Simulation summary

In₂Cs₃Sb₃ (Cmcm, No. 63) | r2SCAN+rVV10 | shear modulus: 10 GPa | Young's modulus: 24 GPa
Hf₂CeO₆ (P3̄1m, No. 162) | r2SCAN | magnetic moment: 0.0 μB/atom
ordered Mg₀.₇₅Zn₀.₂₅S (P3m1, No. 156), temperature: 300, grain: 20 | r2SCAN | lattice thermal conductivity in its best direction at 300 K by the Boltzmann equation in r2SCAN: 18.68 W/(m K) | mean lattice thermal conductivity with one isotope of each element at 300 K by the Boltzmann equation in r2SCAN: 16.90 W/(m K) | share of the heat-carrying phonons' scattering that is by four-phonon collisions at 300 K by the Boltzmann equation in r2SCAN: 10.1 % | free path beyond which half of the heat is carried at 300 K by the Boltzmann equation in r2SCAN: 59.5 nm | lattice thermal conductivity along a at 300 K by the Boltzmann equation in r2SCAN: 18.68 W/(m K) | lattice thermal conductivity along b at 300 K by the Boltzmann equation in r2SCAN: 18.68 W/(m K)
(001)-oriented CdNaBS₃ surface (Cc, No. 9) | r2SCAN+rVV10 (remark: may be polar) | surface energy: 0.4 J/m2
diarsenic tritelluride (As₂Te₃) (Pnma, No. 62), spin-restricted | r2SCAN+rVV10 | density: 5.46 g/cm³ | cohesive energy: 2.68 eV/atom [experiment: As2Te3 (C2/m): cohesive energy = 2.64 eV per atom (heats of formation); As2Te3 (monoclinic, C2/m): density = 6 g/cm³ (single crystal, 293 K)]
ThRhSb (F-43m), temperature: 300 | derived from AMSET without the carriers' screening of phonons (r2SCAN's bands fitted to HSE06's, with spin-orbit coupling), and from the phonons' Boltzmann equation (r2SCAN) | peak figure of merit with holes at 900 K for the lattice scaled from 300 K: 1.89
LuScAl6 (Fm-3m), spin-orbit: if heavy | the Boltzmann equation for a metal (r2SCAN, scaled by Ziman's formula, with PBEsol's spin-orbit correction) | phonon-limited resistivity at 77 K by Ziman's formula in r2SCAN, with any correction for spin-orbit coupling: 0.60 μΩ cm
calcium metatantalate (CaTa₂O₆) (Pbcn, No. 60) | r2SCAN | shear modulus: 59 GPa | Young's modulus: 150 GPa
indium trifluoride (InF₃) (Cmcm, No. 63) | r2SCAN | volume: 18 Å³/atom [experiment: InF3 (R-3c): volume = 15.19 Å³/atom (diffraction)]
CaGeSe₂ (Pm, No. 6) | Boltzmann equation in r2SCAN+rVV10 | share of the lattice thermal conductivity that is tunnelling between modes at 300 K by the Boltzmann equation in r2SCAN: 2.71 % | ratio of the best direction's lattice thermal conductivity to the worst's at 300 K by the Boltzmann equation in r2SCAN: 1.47 | lattice thermal conductivity in its worst direction at 300 K by the Boltzmann equation in r2SCAN: 3.83 W/(m K) | mean width of the phonons, as a share of their frequency, at 300 K by the Boltzmann equation in r2SCAN: 1.94 % | mean lattice thermal conductivity in r2SCAN with dispersion forces at 300 K: 4.4 W/(m K)
ScO2 (Immm) | r2SCAN | volume: 13 Å³/atom
CuMgVO₅H (P2₁2₁2₁, No. 19), element: Mg | harmonic phonons (r2SCAN, with PBEsol+U's Born charges) | lowest optical phonon at Γ (negative if imaginary) by r2SCAN: 85 cm⁻¹ | highest phonon at Γ without the LO shift by r2SCAN: 3357 cm⁻¹ | lowest phonon among the waves that double the cell (negative if imaginary) by r2SCAN: 53 cm⁻¹ | most imaginary phonon (negative, or 0 if there is none) by r2SCAN: 0 cm⁻¹ | top of the phonon spectrum by r2SCAN: 3395 cm⁻¹ | mean phonon frequency by r2SCAN: 533 cm⁻¹
SnHfO₃ (R3̄, No. 148) | r2SCAN | formation energy: -2.7 eV/atom
(010)-oriented ordered W₀.₅Mo₀.₅O₃ surface (Pc, No. 7) | r2SCAN | surface energy: 0.3 J/m2
GaSe₂ (P2₁/c, No. 14) | r2SCAN+rVV10 | volume: 25 Å³/atom
CaMg8B12O3 (P3m1) | r2SCAN | magnetic moment: 0.0 μB/atom
AlZnIr (I4mm, No. 107) | HSE06 | volume: 14 Å³/atom
LaTiRuO6 (P6322) | r2SCAN+U | bulk modulus: 150 GPa
RhMgB (Fddd, No. 70) | r2SCAN | magnetic moment: 0.0 μB/atom
Rh3AlBi2 (P-62m) | r2SCAN | density: 10.39 g/cm³ | energy above competing phases: 353 meV/atom | cohesive energy: 4.23 eV/atom | states at Fermi level: 0.38 per eV per atom
Si2As2O7 (P3) | G0W0 with spin-orbit coupling | computed band gap: 7.8 eV
ZrHI3 (Ima2) | rev-vdW-DF2 | density: 4.73 g/cm³ | energy above competing phases: 12 meV/atom
Ni₃BaK₂O₆ (P1̄, No. 2) | r2SCAN+U | bulk modulus: 63 GPa
Co₂Mg₃CaH₁₂ (P4̄m2, No. 115), wavelength: 555, thickness: 200 | r2SCAN, from the optical spectrum | plasma energy of the free electrons: 2.05 eV
Cu₂SiTe₃ (Cmc2₁, No. 36), temperature: 900, bands: hse06, carriers: holes, doping: 19 | AMSET without the carriers' screening of phonons (r2SCAN's bands fitted to HSE06's, with spin-orbit coupling) | Seebeck coefficient with 10¹⁹ holes per cm³ at 900 K by AMSET: 409 μV/K | peak power factor with holes at 900 K by AMSET: 40.6 μW/(cm K²) | peak power factor with holes at 900 K by AMSET along the best axis: 55.9 μW/(cm K²) | ratio of the best axis's peak power factor with holes at 900 K by AMSET to the worst axis's at that doping: 4.1
Cr6AlSi2B6 (Cmmm) | PBEsol | shear modulus: 173 GPa | Young's modulus: 428 GPa
HgThTeO6 (P212121) | PBEsol | shear modulus: 27 GPa | Young's modulus: 75 GPa
NiZnP₂O₇ (P2₁/c, No. 14) | r2SCAN+U | shear modulus: 62 GPa | Young's modulus: 160 GPa
Cd₄BaNa₂ (I4/mmm, No. 139), pH: 7 | a Pourbaix diagram (r2SCAN, with tabulated energies of ions and oxides) | driving force to decompose in water at pH 7 and 0 V: 1.48 eV per atom | share of its atoms other than O and H that dissolve or leave as gas at pH 7 and 0 V: 100 % | volume of the solids with oxygen that it turns into at pH 7 and 0 V, over its own: 0.0
(311)-oriented Cd₃Ag surface (Fm3̄m, No. 225) | r2SCAN (remark: perhaps lowered by a distortion) | surface energy: 0.5 J/m2
(010)-oriented Cr₂GdSbO₆ surface (Pc, No. 7) | r2SCAN | ionization potential: 5.2 eV
Pd₂IrTh (P4/mmm, No. 123), spin-orbit: if heavy | the Boltzmann equation for a metal (r2SCAN, scaled by Ziman's formula, with PBEsol's spin-orbit correction) | phonon-limited resistivity at 77 K by Ziman's formula in r2SCAN, with any correction for spin-orbit coupling: 4.12 μΩ cm